Simulation summary

Task: estimate the r2SCAN result for CaB2C6 (Fmm2).
Answer: bulk modulus 139 GPa

Task: estimate the PBEsol result for BaCo2Ge2 (I4/mmm).
Answer: bulk modulus 74 GPa

Task: estimate the r2SCAN result for scheelite-type strontium molybdate (I4_1/a).
Answer: bulk modulus 73 GPa
As measured, it has a bulk modulus of 73 GPa (from elastic constants compiled in Landolt-Börnstein).

Task: estimate the r2SCAN result for SrCe2N3 (P6_3/mmc).
Answer: bulk modulus 117 GPa

Q: What does r²SCAN+rVV10 give for Bi4As3Se (Pm)?
A: The bulk modulus is 46 GPa.

Q: What does r2SCAN give for GdPd3 (Pm-3m)?
A: The bulk modulus is 135 GPa.

Task: estimate the r2SCAN result for RhAuSn2 (P-3m1).
Answer: bulk modulus 119 GPa

Q: What does r2SCAN give for lithium scandate (R-3m)?
A: The bulk modulus is 117 GPa.

Q: What does r2SCAN give for La3TlC (Pm-3m)?
A: The bulk modulus is 59 GPa.

Q: What does r2SCAN give for sillimanite (Al2SiO5) (Pnma)?
A: The bulk modulus is 174 GPa.
Experiment gives it a bulk modulus of 166.4 GPa (sillimanite, single crystal, Reuss average of single-crystal stiffnesses, Brillouin scattering).

Q: What does r2SCAN give for Y3Si5 (P-62c)?
A: The bulk modulus is 88 GPa.

Task: estimate the r2SCAN result for Y2IrGa (P2_1/m).
Answer: bulk modulus 87 GPa

Q: What does r²SCAN+rVV10 give for GaZr4Se8 (F-43m)?
A: The bulk modulus is 59 GPa.

Q: What does r2SCAN give for Ag4GeO4 (P42/n)?
A: The bulk modulus is 60 GPa.

Task: estimate the r2SCAN result for ZrNi4Pt (F-43m).
Answer: bulk modulus 217 GPa

Task: estimate the r²SCAN+rVV10 result for potassium stannate (Pnma).
Answer: bulk modulus 55 GPa